Simulation summary

Cd$_3$Zn$_2$Se$_2$Te$_3$ (space group Imm2, No. 44), under biaxial strain of -2% in the (010) plane
functional: PET-OMat-S (machine-learned potential)
volume: 30 Å³ per atom

tantalum molybdenum silicide (TaMo$_2$Si$_6$) (space group C222, No. 21)
functional: DFT-LDA
density of states within about 0.2 eV of the Fermi level: 0.290 states/eV per atom

WSnS$_2$Se$_2$ (space group P$\bar{3}$m1, No. 164), in the VSnS$_2$Se$_2$ lattice
functional: r²SCAN+rVV10
lowest optical phonon at the zone centre (negative if imaginary): 27.41 cm⁻¹

MgPbP$_2$O$_8$ (space group C2/m, No. 12)
functional: r²SCAN+rVV10
formation energy: -2.3 eV per atom

strontium metatantalate (space group C2/m, No. 12)
functional: Hartree-Fock
volume: 15 Å³ per atom
experiment: SrTa2O6 (Pnma): volume = 13.12 Å³/atom (diffraction)

TaAlRu$_3$ intermetallic (space group Cmcm, No. 63)
functional: r2SCAN meta-GGA
theoretical band gap: 0.0 eV

BaCaZn2Ag2 (space group P-3m1)
functional: PET-OMAD-S (machine-learned potential)
bulk modulus: 41 GPa

magnesium sulfide (space group P4$_2$/mnm, No. 136)
functional: DFT (PBEsol)
lowest optical phonon at the zone centre (negative if imaginary): 40.23 cm⁻¹
mean lattice thermal conductivity at 300 K: 14.34 W/(m K)
lattice thermal conductivity across the c axis at 300 K: 12.94 W/(m K)
lattice thermal conductivity along the c axis at 300 K: 17.15 W/(m K)
mean lattice thermal conductivity at 300 K with a single isotope of each element: 14.72 W/(m K)